Simulation summary

At the r2SCAN level, Y$_4$CoSn (C2/c) shows a cell volume per atom of 27.3 Å3/atom.
According to r2SCAN+U+rVV10, CuSb2Xe2F16 (P21/c) has a cell volume per atom of 16.6 Å3/atom.
At the r2SCAN level, Sc$_2$ZrNi$_9$ (R$\bar{3}$m) shows a cell volume per atom of 12.9 Å3/atom.
According to r2SCAN+U+rVV10, Fe3(SO4)4·14H2O (P-1) has a cell volume per atom of 9.0 Å3/atom. When Fe3(SO4)4·14H2O (P-1) is measured, the volume is 9.45 Å³/atom (diffraction).